Simulation summary

We ran r²SCAN on Mg4ZnCdO6 in Pm (+1% biaxial strain in the (001) plane) and found that its computed smallest direct gap is 3.134 eV.
We ran PBEsol on cubic HfO2 in Fm-3m and found that its computed smallest direct gap is 3.747 eV. Experiment gives HfO2 (monoclinic, P21/c) a smallest direct gap of 5.61 eV (powder, 300 K, diffuse reflectance).
When GeSi2N4 in Pm (+2.25% shear strain between [001] and [010]) is calculated with PBEsol, the energy relative to the unstrained cell is 1.479 meV/atom and the shear stress is 1.892 GPa.
When HfSiO4 in P-421m (at 2.5 GPa) is calculated with HSE06, the computed band gap is 4.87 eV. Experiment gives HfSiO4 (amorphous) at ambient pressure a band gap of 6.0 eV.
When orthorhombic LaO$_{3}$Sc in #62 (under uniaxial strain of +3% in the [001] direction) is calculated with HSE06, the computed smallest direct gap is 5.712 eV. As measured, unstrained LaO3Sc (Pnma) has a band gap of 6.0 eV (onset of optical conductivity).
We ran PET-OMat-S (machine-learned potential) on TaNiSi in F-43m and found that its bulk modulus is 197 GPa.
We ran LDA on BiLi$_{2}$NbO$_{6}$ in #146 (under uniaxial strain of +2% in the [0001] direction, other dimensions fixed) and found that its mean distance to the nearest neighbour is 2.003 Å, its shortest distance from Li to its first shell of neighbours is 2.091 Å and its longest distance from Li to its first shell of neighbours is 2.303 Å.
We ran MS2 on AlInN$_{3}$Sc in #156 (under uniaxial strain of -4.5% in the [1-100] direction) and found that its computed smallest direct gap is 2.333 eV.
We ran r²SCAN on CrNiO$_{4}$ in #63 (under uniaxial strain of +0.5% in the [100] direction) and found that its volume is 11.4 Å³/atom. Experimentally, unstrained CrNiO4 (Cmcm) has a volume of 11.57 Å³/atom (diffraction).
When AgLiTa2S6 in Cmmm (at 4.5 GPa) is calculated with r²SCAN, the density of states within about 0.2 eV of the Fermi level is 0.150 states/eV per atom.
We ran SCAN on HfTiO4 in Pmn21 (at 20 GPa) and found that its volume is 10.5 Å³/atom.
When CoPdSi$_{4}$ in #123 ((001) plane strained biaxially by +2.25%) is calculated with r²SCAN (remark: without LO-TO splitting), the top optical phonon is 404 cm-1.
We ran PBE on NW in #139 and found that its volume is 12.3 Å³/atom. In experiments on NW (P-6m2), the volume is 10.23 Å³/atom (diffraction).
We ran GW (G0W0@LDA) on ordered SnS$_{1.5}$Se$_{0.5}$ in #156 and found that its computed band gap is 0.90 eV.
We ran PBEsol on Sn3Ge2C in Imm2 and found that its volume is 23.5 Å³/atom.
We ran optB88-vdW on CaIn$_{10}$Rh$_{2}$Zr in #47 (under uniaxial strain of -2.4% in the [001] direction) and found that its volume is 23.0 Å³/atom.